Simulation summary

compound; symmetry; case; experiment; method; remark; result
BaSr2Al3Si3H3; R3; -; -; PBEsol; doubtful; "direction-averaged optical dielectric constant 14.50; directionally averaged long-wavelength refractive index 3.808"
NbSiAs; P4/nmm; +1% biaxial strain in the (001) plane; unstrained NbSiAs (P4/nmm): volume 16.04 Å³/atom (diffraction); r2SCAN; -; volume per atom 16.4 Å³/atom
ordered InP0.5Sb0.5; R3m; -; -; PBEsol; -; volume per atom 29.8 Å³/atom
SnSi3; P3m1; -; -; PET-OMAD-S (machine-learned potential); -; bulk modulus 71 GPa